Pt3RhAl4 [#146] by MACE-MPA-0 (machine-learned potential) → formation energy -1.05 eV atom⁻¹
RbTlSnF6 [P3m1] by DFT-PBEsol → conduction-band effective mass 1.06 m_0
orthorhombic YAlO3 by LAK → theoretical Eg 6.52 eV
CdI2-type HfSe2, -1.6% [11-20] uniaxial strain by PBE+D3(BJ) → lattice constant a 3.707 Å, lattice parameter c 6.095 Å, ρ_calc 7.777 g/cm^3, mean nearest-neighbor separation 2.657 Å, shortest bond length from Hf to its first coordination sphere 2.657 Å, longest Hf bond length in the first coordination shell 2.669 Å [observed: unstrained HfSe2 (P-3m1): density = 7.46 g/cm³; unstrained HfSe2 (octahedral coordination, P-3m1): a = 3.748, c = 6.159 Å]
Ta3Nb5N8 [Pm] by DFT-PBEsol → volume 10.4 Å^3/atom
OsRuB4 [Pmm2], -2% biaxial strain in the (001) plane by DFT-PBEsol → volume 8.7 Å^3/atom
ordered Sn0.5Ge0.5S0.5Se0.5 [#11] by HSE06@PBE → theoretical Eg 1.04 eV
ordered Ga2Sb0.5P1.5As [#8], (001) in-plane biaxial strain of -1% by SevenNet-0 (machine-learned potential) (remark: doubtful: it relaxed to a cell whose proportions differ from the given one's by over 8%) → strain energy per atom 1.202 meV per atom, average in-plane stress (tensile positive) -0.828 GPa
HfZr3Ti2N6 [#38], (001) in-plane biaxial strain of +3% by DFT-r2SCAN → longest N bond length in the first coordination shell 2.334 Å, out-of-plane strain normal to (001) -1.333 %
WSSe [#187] by GFN1-xTB (tight binding) → volume 17.9 Å^3/atom
LaNi2Ge2 [I4/mmm], -1% uniaxial strain along [001] by DFT-PBEsol → volume 16.8 Å^3/atom
CaCl2-type VO2 by DFT-PBEsol → total magnetic moment per atom 0.33 Bohr magnetons per atom
MoReS4 [#187] by DFT (LDA) → volume 16.5 Å^3/atom
cubic perovskite LaAlO3, +1% [110] uniaxial strain by DFT-PBEsol → conduction-band effective mass 0.52 m_0
Al3As2Sb [#119] by DFT-HSE06 → theoretical min. direct gap 1.889 eV
MoReS3Se [P3m1], -1% biaxial strain in the (0001) plane by PBE+D3(BJ) → out-of-plane strain normal to (0001) 0.854 %
2H-WSe2, (0001) in-plane biaxial strain of +2.4% by vdW-DF-C09 → strain energy per atom 15.95 meV per atom, average in-plane stress (tensile positive) 5.015 GPa
O3-type NaCoO2, +1% [1-100] uniaxial strain by WC (remark: doubtful) → conduction-band effective mass 1.09 m_0
InGaS2, sheet by PW91 → theoretical Eg 2.08 eV
ordered MoS1.5Se0.25Te0.25 [#6], [010], [001] shear strain component = +0.75% by PBE+D3(BJ) → conduction-band effective mass 0.72 m_0
zinc-blende CdSe [F-43m], at 4 GPa by GW (G0W0@PBE) → theoretical Eg 1.44 eV [observed: CdSe (sphalerite, F-43m) at ambient pressure: band gap = 1.7 eV (300 K, direct)]
alpha-LiGaO2 [R-3m], -1.5% uniaxial strain along [0001] by PW91 → volume 9.2 Å^3/atom [observed: unstrained LiGaO2 (Pna21): volume = 10.75 Å³/atom (diffraction)]
In2Cr2Ga2O9 [#55] by PBE+U → volume 12.7 Å^3/atom
HgBa2CuO4 [#123], (001) in-plane biaxial strain of -1.5% by DFT-PBEsol → volume 17.4 Å^3/atom
ordered Mg0.5Zn0.5O [#26], in the unit cell of CdZnO2 by DFT-PBEsol → theoretical Eg 1.50 eV [observed: Mg0.5Zn0.5O (alloy): band gap = 4.5 eV (film)]
ordered SrHf0.5Ti0.5O3 [#87], (001) in-plane biaxial strain of -1.5% by DFT-PBEsol (remark: doubtful) → orientationally averaged effective hole mass (harmonic average) 1.963 m_0
Cs2PbSnI6 [P4/m], at 2 GPa by SevenNet-l3i5 (machine-learned potential) → volume 44.6 Å^3/atom
Li2MgBi [#123] by DFT-r2SCAN → theoretical Eg 0.00 eV
Al3AsSb2 [#156], [0001], [1-100] shear strain component = +3% by DFT-PBEsol (remark: without LO-TO splitting) → ω_max(Γ) 353 1/cm
ordered La2Hf0.5Ti1.5O7 [#166], (0001) in-plane biaxial strain of -3.6% by DFT-PBE → theoretical min. direct gap 2.975 eV
Al2TaNbO8 [Cm] by HSE06@PBE → theoretical Eg 5.61 eV
VWCN [#160], +2% strain along [0001], no Poisson relaxation by LAK → average DOS within approximately ±0.2 eV of the Fermi level 0.408 states/eV per atom, mean Fermi speed 4.771 10⁵ m/s